Q: What does PET-OMAD-S (machine-learned potential) give for the (110) surface plane of Heusler ScCu2Ga (space group Fm-3m) (10.8-Å-thick slab)?
A: The surface energy σ is 1.44 J/m^2.

Experimentally, PbSe0.5Te0.5 (alloy, Fm-3m) has a band gap of 0.3 eV (300 K, optical gap).
Q: What does DFT-HSE06 give for Pb2SeTe (space group Pmmn)?
A: The computed maximum bandgap in the neighbourhood of the Fermi energy is 0.422 eV and the computed energy of the lowest unoccupied state relative to the highest occupied state is 0.422 eV.

Q: What does PBEsol+U give for a neutral vacancy on the oxygen sublattice (v_O) (site 4 of 4) in tetragonal Cs2V5O13 (cesium vanadium oxide) (space group I4mm) (40-atom supercell)?
A: The net spin magnetisation per cell is 2 μ_B and the maximum local spin moment is 0.935 μ_B.

Q: What does DFT-PBEsol give for the (010) surface plane of orthorhombic AgInTe2 (silver indium telluride) (space group Pna2_1) (4.5-Å-thick slab)?
A: The electron affinity is 3.72 eV.

Task: estimate the DFT-PBEsol result for a neutral vacancy on the cobalt sublattice (V_Co) in tetragonal Fe2CoPt9 intermetallic (space group P4/mmm) (48-atom supercell) (remark: not the ground state; doubtful).
Answer: net spin magnetisation per cell 41.83 μ_B

Q: What does DFT-PBEsol give for the (010) surface plane of orthorhombic UReB4 (uranium rhenium boride) (space group Cmmm) (4.6-Å-thick slab)?
A: The density of states within about 0.2 eV of the Fermi energy is 0.770 states/eV per atom.

Task: estimate the DFT-HSE06 result for the (001) surface plane of tetragonal Zr5Se4 (zirconium selenide) (space group I4/m) (3.6-Å-thick slab).
Answer: electron affinity 3.28 eV

Experimentally, bulk MgBi2O6 (trirutile, P42/mnm) has a band gap of 1.66 eV (powder, UV-Vis diffuse reflectance).
Q: What does DFT-HSE06 give for the (001) surface plane of trirutile-type MgBi2O6 (4.9-Å-thick slab)?
A: The computed lowest direct band-gap energy E_dir is 2.628 eV.